Simulation summary

YCuSi [Pmmm] by DFT (PBEsol) → cell length a 3.781 angstrom, lattice parameter b 4.057 angstrom, lattice parameter c 7.048 angstrom
Ti4Cu3O12 [Im-3], neutral O interstitial, 38-atom cell by OFR2 → electronic density of states near the Fermi level (within about 0.4 eV) 0.301 states/eV per atom
rock salt HfN by MACE-MPA-0 (machine-learned potential) → Hill-averaged shear modulus GH 128.6 GPa, VRH-averaged elastic modulus E 335.0 GPa, C11 505.7 GPa, C12 172.2 GPa, C44 107.9 GPa, polycrystalline Poisson's ratio ν (Hill average) 0.303 [measured: shear modulus 202 GPa (cubic), Young's modulus 411 GPa (rock salt), C11 679 GPa (295 K, neutron scattering), C12 119 GPa (rock salt), C44 150 GPa (rock salt), Poisson's ratio 0.25 (cubic)]
ReCr2O6 [P4_2/mnm], (100) facet, 9.0 Å film by CHGNet 0.3.0 (machine-learned potential) → specific surface energy 0.77 J/m²
Zr4PdAg [P4/mmm] by r2SCAN+SOC → theoretical bandgap energy 0.00 eV
GaO [Immm], (010) facet, 9.9 Å film by HSE06 hybrid DFT → theoretical minimum direct energy gap 3.154 eV
Cs2SrMnBr6 [P-3m1], (10-10) facet, 6.7 Å film by SOGGA → theoretical bandgap energy 2.09 eV
Zr3GeO8 [I-42m], Re(Zr) center (4-fold site), 8.33% Re by r2SCAN+D3(BJ)-ATM → net spin magnetic moment per cell 1 Bohr magnetons
Ga4AlN3P2 [C2] by WC → theoretical largest energy gap near the Fermi level 1.415 eV, theoretical HOMO-LUMO gap 1.415 eV
Li4OCl2 [I4/mmm] by DFT-LDA → volume 12.3 A^3/atom
TaMnIr2 [P4/mmm] by r2SCAN+rVV10 → electronic density of states near the Fermi level (within about 0.4 eV) 0.577 states/eV per atom, spin polarization ratio near the Fermi energy -19.62 %, highest spin moment of any atom 3.679 Bohr magnetons
Mg2Pb2Se3Te [P1], V(Mg)^0 center (next to 4 Se and 2 Te), 32-atom cell, from the pure elements by BLYP+D3 (remark: doubtful: it includes the strain energy of another functional's geometry) → E_form 3.47 eV
Sr2Ba3CaN2Sb2 [Fmmm] by CAM-B3LYP → theoretical bandgap energy 3.03 eV
Hg3Te2Cl2 [I2_13], I(Te) center, 1 in 8 by MACE-MPA-0 (machine-learned potential) → energy of substitution 0.32 eV
CaSc2Pt3 [P4/mmm], Co(Pt) center (14-fold site), 1 in 12 by r2SCAN meta-GGA → electronic density of states near the Fermi level (within about 0.4 eV) 0.506 states/eV per atom
Sn5S4Se6 [P3m1], Sb(Sn) center (site 4 of 5), 1 in 15 by mBEEF (remark: doubtful) → net spin magnetic moment per cell 0.125 Bohr magnetons, highest spin moment of any atom 0.019 Bohr magnetons
Cd2CuP2O8 [P-1] by TM → theoretical bandgap energy 1.29 eV
Mg3CdZn4O8 [P3m1], V(O)^0 center (site 6 of 8), 48-atom cell, from the pure elements by DFT-LDA (remark: doubtful: it includes the strain energy of another functional's geometry) → E_form 5.30 eV
VPtSe4, nanosheet by PBEsol+SOC (remark: doubtful) → E_vac − E_VBM 4.77 eV
HgPbSn4TeSSe4 [Cmmm] by DFT (PBEsol) → electronic density of states near the Fermi level (within about 0.4 eV) 0.246 states/eV per atom
AgGa3Al [P6_3mc], (10-10) facet, 7.7 Å film by WC → electronic density of states near the Fermi level (within about 0.2 eV) 0.346 states/eV per atom
NpSb [Fm-3m], (001) facet, 15.3 Å film by PBEsol+D3(BJ)-ATM → electronic density of states near the Fermi level (within about 0.2 eV) 4.304 states/eV per atom, spin polarization ratio near the Fermi energy 96.33 %, highest spin moment of any atom 3.644 Bohr magnetons
Ca2Ru3CoB4 [P-4m2], Pd(Ru) center (site 3 of 3), 1 in 12 by DFT (PBEsol) → electronic density of states near the Fermi level (within about 0.4 eV) 0.444 states/eV per atom
Fe5Co [P-3m1], (11-20) surface, 5.9 Å film by DFT (PBEsol) → net magnetic moment μ 2.47 μB per atom
Fe3Al2 [Fdd2] by DFT (PBEsol) → cell length a 8.559 angstrom, lattice parameter b 12.26 angstrom, lattice parameter c 4.605 angstrom, ρ 6.090 g/cc, average nearest-neighbour interatomic distance 2.438 angstrom, separation of the closest pair of atoms 2.423 angstrom
Mg4Au3Ga [P4/mmm], (110) facet, 11.6 Å film by DFT-LDA (remark: doubtful: it includes the strain energy of another functional's geometry) → specific surface energy 1.11 J/m²
Ga3AlN3P [R3m], As substituting for N, 1 in 12 by HISS → theoretical HOMO-LUMO gap 0.873 eV
Hf3Pd4 [R-3], Hf(Pd)^0 center (12-fold site), 28-atom cell, Hf-rich by DFT (PBEsol) → E_form 1.09 eV
In2GaP2Sb [Imm2] by vdW-DF-C09 (remark: doubtful: it includes the strain energy of another functional's geometry) → heat of formation -0.16 eV per atom
BaLaNO [R3m], (11-20) facet, 7.5 Å film by vdW-DF → E_vac − E_VBM 1.73 eV
TiTaSb [I4/mmm], (001) facet, 14.3 Å film by r2SCAN meta-GGA → specific surface energy 0.82 J/m²
In4Ga4As3Sb5 [P1], V(Ga)^0 center (site 3 of 4), 32-atom cell by r2SCAN meta-GGA → theoretical HOMO-LUMO gap 0.000 eV